Formula; Space group; Case; Method; Calculated band gap [eV]; experimental value
La6MoSe12; R-3, No. 148; -; DFT-HSE06; 0.5; -
ordered Sc0.5In0.5N; I41/amd, No. 141; -; mBJ; 2.3; -
RbInO2; R-3m, No. 166; uniaxial strain ε = +3% along [0001]; DFT (LDA); 1.9; -
LuSc3S3O4; Amm2; -; mBJ; 2.7; -
Li2Ga; Cmcm, No. 63; uniaxial strain ε = -2% along [010]; DFT-HSE06; 0.0; -
TiTa; Imma; -; SOGGA; 0.0; -
V3NbN4; Pmm2, No. 25; -; DFT-HSE06; 0.0; -
theta-manganese mononitride; -; uniaxial strain ε = -3% along [110]; DFT-HSE06; 0.0; -
HfPtPdZn; I-4m2; -; BLYP; 0.0; -
TiPd3; I4/mmm, No. 139; -; DFT-HSE06; 0.0; -
NaTlBa2Br6; R3; -; DFT-HSE06; 5.0; -
ScIn3; Fm-3m; -; DFT-HSE06; 0.0; -
Ta3WSi2; Fmm2, No. 42; -; DFT-r2SCAN; 0.0; -
ZnC4H4O4; C2; -; DFT-HSE06; 6.9; -
IrCu2Al; I4/mmm, No. 139; keeping the NiCu2Al lattice; DFT-HSE06; 0.0; -
Hf2Zr3Cu; P4/mmm, No. 123; -; DFT-HSE06; 0.0; -
hafnium disulfide; Fd-3m, No. 227; -; DD-r2SCANH; 1.7; HfS2 (P-3m1): band gap 2.06 eV (an indirect gap, at 20 K, by optical transmittance and thermoreflectance, on a single crystal)
BeCu2GeTe3Se; P1; -; GW (G0W0@r2SCAN); 0.5; -
V2Ir3In; P4/mmm, No. 123; -; SCAN; 0.0; -
ScAu4; I4/m, No. 87; uniaxial strain ε = +0.8% along [110]; DFT-HSE06; 0.0; -
thallium hexafluorophosphate; R-3m, No. 166; ε_biax = +1.6% in the (0001) plane, all other strains zero; mBJ+SOC; 7.3; -
LaScS2; R3m, No. 160; -; DFT-HSE06; 0.0; -
RbTlIn2Cl4; P2/m, No. 10; -; DFT-HSE06; 2.9; -
aluminum antimonate; Cmcm, No. 63; -; DFT-HSE06; 3.2; -